{"formula": "Ti2TaAu", "sg": "Ama2", "xc": "r2SCAN+SOC", "remark": "doubtful: the average over energy may be far from the value at the Fermi level itself, and can even change the other way", "mean density of states in a window of roughly ±0.2 eV centred on E_F [states/eV per atom]": 0.652}
{"formula": "ZrScLa2P4", "sg": "#10", "xc": "PET-OMAD-S (machine-learned potential)", "bulk modulus B_0 [GPa]": 91}
{"formula": "delafossite copper aluminum oxide", "sg": "#166", "case": "-0.8% [11-20] uniaxial strain", "lab value": "unstrained CuAlO2 (R-3m): volume 10.04 Å³/atom (diffraction)", "xc": "r²SCAN", "cell volume per atom [Å³/atom]": 9.8}
{"formula": "VZrHfN3", "sg": "#156", "xc": "r²SCAN", "remark": "not the ground state; doubtful", "ρλ along the c-axis [10⁻¹⁶ Ω m²]": 11.39}
{"formula": "VZrCrRu", "sg": "P4mm", "xc": "GGA-PBEsol", "bulk modulus B_0 [GPa]": 204}
{"formula": "AuIrY2C", "sg": "#123", "xc": "MS0", "calculated band gap [eV]": 0.00}
{"formula": "Zn2MgO3", "sg": "#71", "xc": "WC", "cell volume per atom [Å³/atom]": 9.6}
{"formula": "OsHCl6", "sg": "#12", "case": "under 2 GPa", "xc": "rVV10", "largest on-site spin moment [μB]": 1.455}